Formula & Space group & System & Functional & Remark & Result & observed \\
\hline
LiGeBO4 & I-4 & - & r²SCAN & - & formation energy per atom -2.26 eV atom⁻¹ & - \\
S4 Sn3 Sr1 & R-3m & - & r²SCAN & - & ρ 4.64 g/cm^3; decomposition energy (negative if stable) 106 meV atom⁻¹; atomization energy per atom 3.80 eV atom⁻¹ & - \\
ilmenite NaSbO3 & R-3 & - & r2SCANh & - & volume per atom 12.8 Å³/atom & volume = 12.92 Å³/atom (diffraction) \\
NbVC2 & R-3m & - & r²SCAN & - & width of the photon-energy range with indefinite permittivity 0.00 eV; C* 1; CIE L* 73.7; a* (CIE 1976 L*a*b*) -1; b* (yellowness/blueness) -1; intermediate principal plasma energy normalized to the largest 1 & - \\
F5 O7 V4 & P1 & - & Boltzmann equation in the hybrid HSE06 & - & ratio of coherences' conductivity κ_C to total lattice thermal conductivity at 300 K (Boltzmann equation, HSE06) 20.73 %; average phonon broadening relative to mode frequency at 300 K from the BTE with the HSE06 hybrid functional 3.55 % & - \\
CuMgAuSiTe4 & I-4 & - & HSE06+D3 & - & calculated band gap 1.43 eV & - \\
Sb1 Sn1 Te3 & P2_1/m & - & r2SCAN+rVV10 & - & B_0 34 GPa & - \\
Ca2 Pb1 Sn1 Te4 & P4/mmm & - & HSE06 & without spin-orbit coupling & calculated band gap 0.75 eV & - \\
SrCu2GeS4 & P3221 & - & r2SCAN+rVV10 & - & net magnetic moment μ 0.00 μB/atom & - \\
S4 Sc3 & I4/mmm & - & r²SCAN & - & r2SCAN λ⟨ω²⟩ with spin-orbit correction where applied 217 meV²; ω_log (r2SCAN, with any SOC correction) 26.6 meV & - \\
YAlSe3 & Pm & (20-1) surface & r²SCAN & may be polar & E_surf 0.33 J/m2 & - \\
Ir1 O3 Sr2 & Immm & - & the Boltzmann equation for a metal (on r2SCAN's electron-phonon coupling, with PBEsol's spin-orbit correction) & - & electronic mean free path ℓ at T = 300 K from r²SCAN, with any spin–orbit coupling correction included 20.9 nm; phonon-limited electrical resistivity at 300 K 11.94 μΩ-cm; r2SCAN resistivity of a square wire of width 8 nm at 300 K, including any spin-orbit correction 4.4 μΩ-cm; r2SCAN Drude scattering time τ of electrons at 300 K, including any SOC correction 42.5 fs; r2SCAN electrical resistivity anisotropy ratio (max/min, including any SOC correction) 1359.12; electrical resistivity due to phonon scattering at 300 K in the direction of highest conductivity (r²SCAN plus any spin-orbit coupling correction) 3.99 μΩ-cm & - \\
Fe4 Ge2 Ho1 & P4_2/mnm & - & r2SCAN+DMFT at 600 K with a fixed double counting, paramagnetic, with an assumed rate for phonons & - & ρ_DMFT(600 K) 170 μΩ-cm & - \\
bcc Ca & - & (100) facet & r²SCAN & - & E_surf 0.50 J/m2 & - \\
Fe5 Ir1 & Cmmm & (010) facet & r²SCAN & - & workfunction 3.59 eV & - \\
Ti2AlGe3 & Amm2 & (113) surface & r2SCAN+rVV10 & - & E_surf 1.60 J/m2 & - \\